First-principles data

## (010) orthorhombic TiVO4 surface (Pmc21), 8.7 Å film
BEEF-vdW results
magnetic moment per atom: 0.17 μB per atom

## (110) cubic LaNiBi surface (F-43m), 9.4 Å film
hybrid DFT (HSE06) results
EA: 2.75 eV

## ScBi2S4Cl (C2/m), (010) surface, 3.9 Å film
hybrid DFT (HSE06) results
EA: 3.99 eV

## (001) inverse perovskite Sr3GeO surface (Pnma), 7.1 Å film
MACE-MPA-0 (machine-learned potential) results
remark: doubtful: the cell's symmetry or starting geometry may have kept it from a lower structure
surface energy: 0.53 J m⁻²

## orthorhombic HMgOF (Pmn21)
r2SCAN-L results
mean atomic volume: 8.6 A^3/atom
expt.: HMgOF (Pnma): volume = 9.10 Å³/atom (diffraction)

## CdCN2 (R-3m), (11-20) surface, 12.3 Å film
hybrid DFT (HSE06) results
surface energy: 0.45 J m⁻²

## rhombohedral Ga2Al3N3P2 (R3m), P-site Ge (Ge_{P}) (next to 1 Al and 3 Ga), 1 in 8
DFT (r2SCAN) results
density of states within about 0.4 eV of the Fermi energy: 0.092 states/eV per atom

## tetragonal La2Pt3MnSi4 (P-4m2)
hybrid DFT (HSE06) results
magnetic moment per atom: 0.41 μB per atom

## Al2AsSb (R-3m), (010) surface, 3.8 Å film
hybrid DFT (HSE06) results
remark: doubtful
calculated electronic band gap: 0.23 eV

## tetragonal HgZnSeTe (P-4m2), Zn-site Au (Au_{Zn}) (next to 4 Se), 1 in 8
AM05 results
remark: doubtful
M_tot per cell: 0.001 μ_B
maximum local spin moment: 0.000 μ_B

## Rb2PdF6 (Fm-3m), (111) surface, 19.8 Å film
DFT (r2SCAN) results
surface energy: 0.13 J m⁻²

## YCo2BGe (I4mm), (100) surface, 5.6 Å film
r2SCAN+rVV10 results
density of states within about 0.2 eV of the Fermi energy: 0.738 states/eV per atom

## HfZr2Ag (P4/mmm), (110) surface, 6.7 Å film
DFT (LDA) results
remark: doubtful: it includes the strain energy of another functional's geometry
surface energy: 2.07 J m⁻²

## (110) cubic Mg2AuAg surface (Fm-3m), 6.9 Å film
DFT-PBEsol results
remark: doubtful
density of states within about 0.2 eV of the Fermi energy: 0.398 states/eV per atom

## B20 PtAl (P213), Pt-site Cr (Cr_{Pt}), 1 in 32
r2SCAN+rVV10 results
remark: doubtful
substitution energy: 1.88 eV

## monoclinic Li4H4Zn4C4SeO15 (Cm)
hybrid DFT (HSE06) results
calculated widest gap in the density of states around EF: 4.361 eV
calculated ε(lowest unoccupied) − ε(highest occupied): 4.361 eV

## monoclinic NbVMo8Si6 (C2), neutral Nb-on-Mo antisite (Nb_{Mo}), 32-atom cell, from the pure elements
r2SCAN+SOC results
remark: doubtful: it includes the strain energy of another functional's geometry
defect formation energy: -0.49 eV

## (110) orthorhombic CsAlSe2 surface (Ama2), 11.0 Å film
r2SCAN+D4 results
remark: doubtful: the cells may differ in a second way, such as a distortion that only some of them made, so their differences needn't come from the stated change
EA: 2.51 eV

## triclinic Ba3Ti3PO8 (P1), middle pair
r2SCAN+SOC results
remark: doubtful: it includes the strain energy of another functional's geometry
E_int of the pair (< 0 for attraction): -3.483 eV

## wolframite-type MgMoO4 (P2/c)
DFT-PBEsol results
average electron effective mass: 1.78 m_e

## SrCu2Se2 (P-3m1), (10-11) surface, 9.5 Å film
HISS+SOC results
ionization energy: 4.53 eV

## (11-20) trigonal Ga2Al2NP3 surface (P3m1), 5.5 Å film
HSE12 results
ionization energy: 6.24 eV

## hexagonal Ti2PtAl3 (P63/mmc)
WC results
density of states within about 0.4 eV of the Fermi energy: 0.916 states/eV per atom
spin polarisation of the electronic states near the Fermi level: -6.44 %
maximum local spin moment: 0.364 μ_B

## orthorhombic Pb6S5Se (Pmmm), S-site P (P_{S}) (site 3 of 3), 1 in 10
DFT-PBEsol results
substitution energy: 1.77 eV